DFT results

Task: estimate the DFT (PBEsol) result for FeCo2Ga (space group P4/mmm).
Answer: lowest optical-branch frequency at the BZ center (negative for an imaginary mode) 128.2 cm-1

Q: What does rVV10 give for HfS$_{12}$Se$_4$TaW$_6$ (space group Imm2)?
A: The ΔH$_f$ is -0.83 eV per atom.

Q: What does hybrid DFT (HSE06) give for As$_2$BGa (space group R3m)?
A: The theoretical E$_g$ (direct) is 1.004 eV.

Q: What does DFT-LDA give for C$_5$FeO$_5$ (space group C2/c) (ε$_{biax}$ = -2% in the (001) plane) (remark: doubtful)?
A: The harmonic mean of the directional hole effective masses is 6.088 m0.

Q: What does PET-OMat-S (machine-learned potential) give for B2 AgSc (space group Pm$\bar{3}$m) (ε$_{biax}$ = +0.5% in the (001) plane)?
A: The average volume per atom is 20.3 A^3/atom.
Experiment gives unstrained AgSc (Pm-3m) a volume of 19.86 Å³/atom (diffraction).

Q: What does TM give for FeMgSc$_2$ (space group P4/mmm) (ε$_{biax}$ = -2% in the (001) plane)?
A: The strain energy is 7.436 meV atom⁻¹ and the average in-plane stress (tensile positive) is -2.930 GPa.

Task: estimate the DFT (r2SCAN) result for CdPd$_2$ (space group P6$_3$/mmc).
Answer: ΔH$_f$ -0.30 eV per atom

Q: What does r2SCAN+D3(BJ) give for C$_{18}$H$_4$F$_4$N$_4$S$_4$ (space group P$\bar{1}$) (at p = 1 GPa) (remark: doubtful)?
A: The electron effective mass m* is 1.75 m0.